Calculations on cesium thorium zirconium arsenide (CsTh$_{2}$ZrAs$_{4}$) in R$\bar{3}$m with r2SCAN yield a magnetization M of 0.00 μ_B/atom.
Calculations on strontium yttrium indium oxide (Sr$_{3}$YInO$_{6}$) in R$\bar{3}$c with r2SCAN yield a mass per unit volume of 5.60 g/cc, a signed distance to the hull of all other phases (positive above) of 35 meV/atom and a cohesive energy E$_{c}$ of 5.55 eV atom⁻¹.
With HSE06, we obtain for strontium tin selenide (Sr$_{3}$SnSe$_{4}$) in I4$_{1}$32 a calculated direct band gap of 2.91 eV.
With HSE06, we obtain for rock-salt CaS a magnetization M of 0.00 μ_B/atom.
With r2SCAN, we obtain for LaSeF in P6$_{3}$/mmc a mean atomic volume of 21.2 Å^3/atom.
With r2SCAN, we obtain for pirquitasite (Ag$_{2}$ZnSnS$_{4}$) in I$\bar{4}$ a magnetization M of 0.00 μ_B/atom.
Calculations on Pr$_{6}$Pd$_{13}$Cd$_{4}$ intermetallic in Im$\bar{3}$m with r2SCAN (remark: 4f moments left out) yield a magnetization M of 0.00 μ_B/atom.
Calculations on GdGaAl intermetallic in P$\bar{6}$m2 with r2SCAN yield a calculated E$_{gap}$ of 0.00 eV.
With r2SCAN, we obtain for the (001) facet of scandium hafnium silicide (Sc$_{2}$Hf$_{4}$Si$_{3}$) in I4/mcm an E$_{surf}$ of 1.73 J/m^2.
With PBE, we obtain for CsPd2BiSb in I4mm a mass per unit volume of 7.03 g/cc, a signed distance to the hull of all other phases (positive above) of 46 meV/atom, a cohesive energy E$_{c}$ of 3.04 eV atom⁻¹ and a total DOS at the Fermi energy of 0.51 per eV per atom.
With HSE06, we obtain for Rb$_{2}$GeTeO$_{6}$ in R3 a calculated E$_{gap}$ of 4.58 eV.
Calculations on CuGaSe$_{2}$ doped to 10^18.5 cm⁻³ with lithium, grown at 350 °C in 10^−2 bar of hydrogen with anion and copper shares of 1 and 0.6 respectively, and subsequently annealed at 350 °C with r2SCAN yield an acceptor ionization energy of 0.0408 eV and a base-10 logarithm of the compensating charge per cubic centimeter of 17.74.
With r2SCAN, we obtain for lanthanum nitride (LaN) in P3$_{1}$21 an E$_{form}$ of -1.52 eV atom⁻¹. Measurements on LaN (rock salt, Fm-3m) find a formation enthalpy of -302 kJ/mol.
With r2SCAN, we obtain for Hg3Te2 in P-3m1 a mass per unit volume of 8.51 g/cc, a signed distance to the hull of all other phases (positive above) of 84 meV/atom, a cohesive energy E$_{c}$ of 1.26 eV atom⁻¹ and a total DOS at the Fermi energy of 0.33 per eV per atom.
Calculations on ruthenium phosphide (Ru$_{2}$P) in Pnma with r2SCAN yield a mean atomic volume of 13.1 Å^3/atom. When Ru2P (Pnma) is measured, the volume is 13.09 Å³/atom (diffraction).
Calculations on NiPdO4 in P21/c with r2SCAN+rVV10 yield an E$_{form}$ of -0.68 eV atom⁻¹.
With rev-vdW-DF2, we obtain for ZrSeS$_{2}$ in P2$_{1}$/m a calculated direct band gap of 0.75 eV.
With r2SCAN, we obtain for delafossite AgScO$_{2}$ an E$_{form}$ of -2.51 eV atom⁻¹.
With r2SCAN, we obtain for sodium strontium tantalum oxide (NaSr$_{3}$TaO$_{6}$) in R$\bar{3}$c a calculated direct band gap of 4.40 eV.
Calculations on lithium beryllium aluminum oxide (LiBe$_{3}$AlO$_{5}$) in P3m1 with HSE06 yield a calculated E$_{gap}$ of 9.13 eV.
Calculations on the TiN gate on 2.4-nm-thick HfO$_{2}$ and 0.5-nm-thick SiO$_{2}$ with 3 oxygen-plane and 4 contact-plane vacancies, a capping plane containing 1 Al and 2 Zr, and a second plane containing 3 O with PBEsol interface line-up with HSE06 oxide band edges yield an effective work function of 3.88 eV.
Calculations on BaLuPt2 in Pmmn with r2SCAN yield a mean atomic volume of 25.4 Å^3/atom.
With r2SCAN, we obtain for PuNi$_{2}$Al intermetallic in R$\bar{3}$m a maximum local magnetic moment of 4.30 μB, a μ_0M_s of 0.00 T, a magnitude of the spin polarization at the Fermi level of 0.0 % and an energy of the lowest non-ferromagnetic order relative to the ferromagnetic state of -56.7 meV per magnetic atom.
With HSE06, we obtain for lithium cadmium tantalum oxide (Li$_{3}$CdTaO$_{5}$) in P$\bar{1}$ a calculated direct band gap of 5.13 eV.
With r2SCAN, we obtain for lutetium aluminum oxide (LuAlO$_{3}$) in R$\bar{3}$ a mean atomic volume of 10.9 Å^3/atom.
With r2SCAN, we obtain for potassium lanthanum silver sulfide (KLa$_{2}$AgS$_{4}$) in R3m an E$_{form}$ of -1.89 eV atom⁻¹.
Calculations on the (110) facet of thallium aluminum selenide (TlAlSe$_{2}$) in I4/mcm with r2SCAN+rVV10 yield an electron affinity (semilocal DFT) of 3.78 eV and an ionisation potential from a semi-local functional of 4.48 eV.
With r2SCAN, we obtain for barium yttrium vanadium oxide (Ba$_{2}$YVO$_{6}$) in Fm$\bar{3}$m an E$_{form}$ of -3.20 eV atom⁻¹.
With r2SCAN+rVV10, we obtain for the (10$\bar{1}$2) facet of cerium gold antimonide (CeAuSb) in P6$_{3}$/mmc a vacuum work function of 3.60 eV.
With PBE, we obtain for LaYNi$_{3}$ intermetallic in R$\bar{3}$m a maximum local magnetic moment of 0.21 μB, a μ_0M_s of 0.00 T, a magnitude of the spin polarization at the Fermi level of 0.0 % and an energy of the lowest non-ferromagnetic order relative to the ferromagnetic state of 0.0 meV per magnetic atom.
With PBE0, we obtain for calcium mercury oxide (CaHgO$_{2}$) in R$\bar{3}$m a mean atomic volume of 17.4 Å^3/atom.
Calculations on the (010) surface of CsBaInTe3 in Cmcm with r2SCAN+rVV10 yield an E$_{surf}$ of 0.20 J/m^2.